At the PBEsol level, LaNbO4 (space group #115) (keeping the YNbO4 lattice) shows an average distance from each atom to its closest neighbor of 2.129 Å and a mean distance d_avg of the 4 nearest atoms from the La site of 2.266 Å.
At the PBE+D3(BJ) level, ordered W0.75Mo0.25Se0.5Te1.5 (space group #6) shows a V/N of 23.7 Å3/atom.
At the revTPSS level, ordered Ba0.5Ca0.5RuO3 (space group #38) shows a V/N of 12.5 Å3/atom.
According to PBE, Au2CoCu3 (space group #10) (-0.5% (001) biaxial strain) has a V/N of 13.8 Å3/atom.
At the PBEsol level, PdSiC (space group F-43m) shows a D_calc of 6.211 g/cc, an average distance from each atom to its closest neighbor of 2.334 Å, a unit-cell edge length a of 5.391 Å and a mean distance d_avg of the 8 nearest atoms from the Pd site of 2.334 Å.
According to r²SCAN, chalcopyrite As2GeMg has a conduction-band effective mass of 0.10 m₀.
At the PBE+D3(BJ) level, Ag2Al2SeS3 (space group C2) (+3% biaxial strain in the (001) plane) (remark: doubtful: it includes the strain energy of another functional's geometry) shows a strain energy of 8.209 meV/atom.
At the LDA level, I3Sb (space group #173) (uniaxial [11-20] strain of -1.2%) (remark: doubtful) shows a computed direct band gap of 1.263 eV. Experimentally, unstrained I3Sb (R-3) has a band gap of 2.3 eV.
At the Stillinger-Weber (force field) level, ordered Cd0.2Zn0.8Se (space group #119) (uniaxial [001] strain of -1%) shows a V/N of 23.6 Å3/atom.
According to r²SCAN, Sn4Ge2HfSiO16 (space group Fmmm) has a V/N of 10.9 Å3/atom.
At the optB88-vdW level, ordered HgSe0.8Te0.2 (space group #119) (uniaxial [100] strain of +1.5%) shows a computed band gap of 0.00 eV.
At the PBE level, Ta2O5 (space group Cmmm) (+3% uniaxial strain along [001], other dimensions held) shows an average distance from each atom to its closest neighbor of 1.959 Å, a minimum first-shell distance around O of 1.907 Å and a maximum distance from O to its first-shell neighbors of 2.223 Å.
According to PBE, CSc2 (space group #164) has a D_calc of 3.132 g/cc, an average distance from each atom to its closest neighbor of 2.277 Å, a unit-cell edge length a of 3.320 Å, a c-axis lattice parameter of 5.661 Å and a mean distance d_avg of the 3 nearest atoms from the Sc site of 2.277 Å.
At the PBE0 level, ordered GaTe0.5Se0.5 (space group #164) shows a computed direct band gap of 1.812 eV. In experiments on GaTe0.5Se0.5 (alloy, monoclinic, C2/m), the band gap is 1.8 eV (nanostructure, photoluminescence).
According to PBEsol, rock-salt LiCl (space group Fm-3m) (+1.5% biaxial strain in the (110) plane) has a D_calc of 2.125 g/cc, an average distance from each atom to its closest neighbor of 2.540 Å, a minimum first-shell distance around Cl of 2.540 Å, a maximum distance from Cl to its first-shell neighbors of 2.568 Å and a relative change in the (110) interplanar spacing of -0.787 %. In the lab, unstrained LiCl (cubic, Fm-3m) shows a density of 2.07 g/cm³ (298 K).
According to PET-OMAD-S (machine-learned potential), Ga4Sb3P (space group P-43m) (on the lattice of In4Sb3P) has a lowest q = 0 optical phonon frequency ν_opt (minus sign if imaginary) of 69.03 cm⁻¹.
At the PET-MAD-S 1.6 (machine-learned potential) level, O6SnSr2Ti (space group #123) (P4/mmm-ordered, unlike-pair fraction 33%) shows a V/N of 12.7 Å3/atom.
At the revTPSS level, CuAu-ordered GaP0.5As0.5 (space group #115) shows a hole conductivity effective mass (directional harmonic mean) of 0.157 m₀.
At the PBEsol level, CdErYZn (space group #216) shows a magnetic moment per atom of 0.62 Bohr magnetons per atom.
At the PBEsol level, ordered Sn0.5Ge0.25Si0.25 (space group #6) (uniaxial [001] strain of -1%) shows a V/N of 27.9 Å3/atom.
At the PBE level, InAlN2 (space group P-6m2) shows a computed band gap of 0.89 eV. When Al0.5In0.5N (alloy, wurtzite, P63mc) is measured, the optical gap is 2.56 eV (film, sputtered on sapphire, degenerate n-type 10^20-10^21 cm-3, Burstein-Moss shifted).
At the HSE06@PBE level, a sheet of GeBi2Te4 (+1% biaxial strain in its plane) shows a computed band gap of 1.30 eV.
At the PET-OMat-S (machine-learned potential) level, HfLa2Sc (space group #25) shows a heat of formation of 0.24 eV per atom.
According to PET-OMat-S (machine-learned potential), BaLa2Zr (space group #187) has an arithmetic mean of the Voigt and Reuss shear moduli of 7.57 GPa, a Young's modulus E in the Hill approximation of 20.34 GPa, a single-crystal elastic constant C11 of 34.25 GPa, a single-crystal elastic constant C12 of 25.52 GPa, a single-crystal elastic constant C13 of 8.06 GPa and a single-crystal elastic constant C33 of 43.29 GPa.